In experiments on BaHfN2 (P4/nmm), the smallest direct gap is 2.18 eV (298 K, diffuse reflectance) and the band gap is 2.17 eV (polycrystal, optical absorption edge). Calculations on tetragonal BaHfN₂ [P4/nmm] with DFT-PBEsol yield a calculated E_g^dir of 1.14 eV and a calculated band gap including spin-orbit coupling of 1.03 eV. Calculations on LiFeVO4 [Imma] with r2SCAN+U yield an enthalpy of formation of -2.2 eV per atom. Calculations on Fe2Te [P63/mcm] with DFT (r2SCAN) yield a magnetic moment per atom of 0.0 μ_B/atom. Experiment gives TaC (Fm-3m) a density of 14.5 g/cm³ (NaCl type, X-ray density). Calculations on rock-salt TaC [Fm-3m] with DFT (LDA) yield a theoretical density of 14.91 g/cc, a ΔE vs. competing phases of -24 meV per atom and an electronic density of states at the Fermi level N(E_F) of 0.31 per eV per atom.